Computed values

Formula & Space group & Method & Volume [Å³/atom] & measured \\
\hline
VBe2N3 & #1 & r²SCAN & 8.7 & - \\
wurtzite GeC & P63mc & r²SCAN & 11.9 & - \\
RuOBr2 & #71 & vdW-DF-cx & 20.3 & - \\
Tl2Ag2HgZn3As4Se12 & C2 & r²SCAN & 26.6 & - \\
V2Cr3TlS8 & #8 & r²SCAN & 18.5 & - \\
cubic antiperovskite Sr3SiO & Pm-3m & r2SCAN+rVV10 & 25.2 & Sr3SiO (Pnma): volume 25.54 Å³/atom (diffraction) \\
Zn3Cu2O5 & #119 & r2SCAN+U & 11.4 & - \\
FeNiF4 & #65 & r2SCAN+U & 11.7 & - \\
tetradymite-type Bi2Te2Se & #166 & rev-vdW-DF2 & 32.9 & - \\
Ti2La3Ge4N11 & #7 & r²SCAN & 14.6 & - \\
Ta2MgN4 & #63 & HSE06 & 11.0 & - \\
Mg2TeS & #160 & r2SCAN+rVV10 & 27.6 & - \\